compound; symmetry; case; functional; result; experimental value
Ag5Bi3Sb4; Pmm2; -; GGA-PBEsol; electronic density of states near the Fermi level (within about 0.4 eV) 0.404 states/eV per atom; -
Zn4S3Se; P3m1; -; GW (G0W0@PBE); calculated band gap 2.7 eV; -
Fe3Se4; C2/m, No. 12; under biaxial strain of +1.6% in the (010) plane, other dimensions fixed; GGA-PBEsol; "average nearest-neighbor distance 2.372 Å; shortest center-to-vertex distance in the Se coordination polyhedron 2.347 Å; longest Se bond length in the first coordination shell 2.543 Å"; -
Co2NiPt; P4mm, No. 99; -; GGA-PBEsol; "c-axis Drude plasma frequency 5.650 eV; product of resistivity and electron mean free path, averaged over directions 9.096 10⁻¹⁶ Ω m²; ρ0λ within the basal plane 9.878 10⁻¹⁶ Ω m²; ρ0λ along c 7.851 10⁻¹⁶ Ω m²"; -
AlGa3Zn2O8; R-3m, No. 166; +1.5% biaxial strain parallel to (0001); GGA-PBEsol; me* 0.25 m0; -
EuBaSi4; P-3m1, No. 164; -; PET-OMat-S (machine-learned potential); E_f -0.4 eV/atom; -
Cu9RhPt2; P4/mmm, No. 123; -; MACE-MPA-0 (machine-learned potential); "Hill-averaged shear modulus GH 56.07 GPa; Hill-averaged Young's modulus 149.5 GPa; second-order elastic constant C11 185.1 GPa; second-order elastic constant C12 130.3 GPa; second-order elastic constant C13 131.6 GPa; second-order elastic constant C33 187.9 GPa"; -
CdHgTe2; P-4m2; -; PBE0; calculated band gap 1.1 eV; -
ZnSiN2; R3m; -; PBE+D3(BJ); "orientationally averaged effective hole mass (harmonic average) 0.575 m0; Hill-averaged shear modulus GH 91.85 GPa; Hill-averaged Young's modulus 235.5 GPa; second-order elastic constant C11 327.0 GPa; second-order elastic constant C12 115.8 GPa"; -
fluorite-type PtSn2; Fm-3m; -; GGA-PBEsol; atomic volume 22 Å^3/atom; volume 22.25 Å³/atom (diffraction)
Pb4AuRh; I422, No. 97; -1% biaxial strain parallel to (001); GGA-PBE; out-of-plane strain normal to (001) 0.992 %; -
B20 MnSi; P213, No. 198; -; SevenNet-l3i5 (machine-learned potential); E_f -0.5 eV/atom; formation enthalpy -14.48 kcal/mol (298 K)
α-quartz SiO2; P3221, No. 154; +2% biaxial strain parallel to (0001); PBEsol+D3(BJ)-ATM; "ΔE vs. the undeformed cell 2.550 meV per atom; average in-plane stress (tensile positive) 1.548 GPa"; -
TaAsCl; P-6m2; -; LDA; E_f -0.6 eV/atom; -
WVCN; P2/m; -; GGA-PBEsol; atomic volume 9 Å^3/atom; -
V2SrBaO6; P-6m2, No. 187; -; GGA-PBE; magnetic moment per atom 0.1 μB/atom; -